DFT results

compound; symmetry; theory; volume [Å³/atom]; lab value
chalcopyrite AlCuTe₂; -; optB88-vdW; 28.0; -
rutile O₂Ti; P4₂/mnm, No. 136; CHGNet 0.3.0 (machine-learned potential); 10.7; volume 10.40 Å³/atom (diffraction)
antifluorite Li₂Se; Fm-3m, No. 225; DFT-PBEsol; 17.5; volume 18.05 Å³/atom (diffraction)
monoclinic Ag₃AuI₄In₄N₄; C2, No. 5; PET-OMat-S (machine-learned potential); 25.1; -